Al2SiTe (I-42d) by G₀W₀@r2SCAN (with r2SCAN's spin-orbit coupling added) → theoretical Eg^dir (G0W0+SOC) 1.73 eV, theoretical minimum direct gap minus fundamental gap from G0W0 with spin-orbit coupling 0.00 eV
Al10Si2O19 (Pm) by DD-r2SCANH → theoretical VBM–CBM gap 8.15 eV
BaCa2MgSi2O8 (P-3) by a hybrid's calculation of manganese's light (HSE06 ΔSCF on r2SCAN+U's structure, scaled to measurement) → Eem(Mn²⁺) 1.894 eV
Zr2TaOs5B2 (P4/mbm) by r2SCAN → particle elongation (Gibbs–Wulff construction) 1, flatness of the minimum-surface-energy crystal shape 1.01, fractional area of the dominant set of symmetry-equivalent faces on the Wulff polyhedron 43 %, surface energy weighted by Wulff facet area fractions 3.15 J/m², formation energy E_f of 5 nm NPs -0.280 eV/atom, degree of sphericity of the equilibrium crystal habit 0.97
SrCu2Ga3 (P6/mmm) by r2SCAN+rVV10 → formation energy -0.34 eV/atom
Mg8Hg3PdS12 (P1) by r2SCAN → formation energy -1.11 eV/atom
Sc3Ru3BP2 (P-62m) by r2SCAN → density ρ 6.69 g cm⁻³, energy relative to the most stable decomposition products -54 meV atom⁻¹, cohesive energy 6.03 eV/atom, N(EF) 0.19 per eV per atom
RbLiSnO2 (C2/m) by the RPA on parting layers (on PBEsol's orbitals, with r2SCAN+rVV10's spacing and relaxation) → RPA interlayer binding energy 24.4 meV/Å^2
CuAl3As2Se2 (P-4m2) by r2SCAN+rVV10 → G 37 GPa, elastic modulus (E) 95 GPa
GdLuI6 (R3) by PBEsol, at the ground state's structure → estimated energy separation from the Ce³⁺ 5d state to the conduction band minimum 0.81 eV
Be2Ge2AsP3 (C2) by r2SCAN+rVV10 → K0 89 GPa
sigma-phase Ta11Pt4, (001)-oriented surface by r2SCAN → work function 4.15 eV